{"formula": "CeMnI6", "sg": "P-31m", "xc": "r²SCAN+U+rVV10", "mean atomic volume [Å³/atom]": 41}
{"formula": "orthorhombic HfZr2Ni4Ge4", "sg": "Immm", "xc": "DFT (r2SCAN)", "mean atomic volume [Å³/atom]": 15}
{"formula": "tetragonal Ca2Ni3RuAs4", "sg": "P-4m2", "xc": "DFT (r2SCAN)", "mean atomic volume [Å³/atom]": 16}
{"formula": "Zr3Mn2Al", "sg": "P4/mmm", "xc": "DFT (r2SCAN)", "mean atomic volume [Å³/atom]": 19}
{"formula": "monoclinic Ti2V4Al3C3", "sg": "C2/c", "xc": "DFT (r2SCAN)", "mean atomic volume [Å³/atom]": 12}
{"formula": "cubic SnSbF6", "sg": "Fm-3m", "xc": "DFT (r2SCAN)", "mean atomic volume [Å³/atom]": 20}
{"formula": "antiperovskite Mn3ZnN", "sg": "Pm-3m", "xc": "DFT (r2SCAN)", "mean atomic volume [Å³/atom]": 12, "lab value": "volume = 11.88 Å³/atom (diffraction)"}
{"formula": "trigonal Mg2Ni12P7", "sg": "P-3", "xc": "DFT (r2SCAN)", "mean atomic volume [Å³/atom]": 12}
{"formula": "monoclinic NiAu3Sn6", "sg": "P21/c", "xc": "DFT (r2SCAN)", "mean atomic volume [Å³/atom]": 22}
{"formula": "orthorhombic C5H13NO", "sg": "P212121", "xc": "r²SCAN+rVV10", "mean atomic volume [Å³/atom]": 7, "lab value": "volume = 8.01 Å³/atom (100 K, diffraction)"}
{"formula": "La2Rh3Bi5", "sg": "Cmc21", "xc": "r²SCAN+rVV10", "mean atomic volume [Å³/atom]": 24}
{"formula": "orthorhombic CaNi5As2", "sg": "Immm", "xc": "DFT (r2SCAN)", "mean atomic volume [Å³/atom]": 14}
{"formula": "monoclinic Sr6Ag3Au", "sg": "P21/m", "xc": "DFT (r2SCAN)", "mean atomic volume [Å³/atom]": 37}
{"formula": "BiKrF7", "sg": "P21/c", "xc": "r²SCAN+rVV10", "mean atomic volume [Å³/atom]": 16}
{"formula": "orthorhombic VIr2Pd", "sg": "Ama2", "xc": "DFT (r2SCAN)", "mean atomic volume [Å³/atom]": 14}
{"formula": "tetragonal YMg2Ga9", "sg": "P4/mmm", "xc": "DFT (r2SCAN)", "mean atomic volume [Å³/atom]": 18}
{"formula": "Rb2TlPuCl6", "sg": "P21/c", "xc": "r²SCAN+rVV10", "mean atomic volume [Å³/atom]": 33}
{"formula": "Y5RhIn4", "sg": "P4/mmm", "xc": "DFT (r2SCAN)", "mean atomic volume [Å³/atom]": 25}
{"formula": "tetragonal Na4OAt2", "sg": "I4/mmm", "xc": "r²SCAN+rVV10", "mean atomic volume [Å³/atom]": 25}
{"formula": "trigonal MgGeSe2", "sg": "P-3m1", "xc": "DFT (r2SCAN)", "mean atomic volume [Å³/atom]": 22}
{"formula": "tetragonal Ra2PoF2", "sg": "I4/mmm", "xc": "r²SCAN+rVV10", "mean atomic volume [Å³/atom]": 30}
{"formula": "triclinic La3Ni2Rh4", "sg": "P-1", "xc": "DFT (r2SCAN)", "mean atomic volume [Å³/atom]": 18}
{"formula": "hexagonal Y3Mg3CuAgZn", "sg": "P-6", "xc": "DFT (r2SCAN)", "mean atomic volume [Å³/atom]": 23}
{"formula": "Ti2PdPtGa2", "sg": "P-6m2", "xc": "DFT (r2SCAN)", "mean atomic volume [Å³/atom]": 15}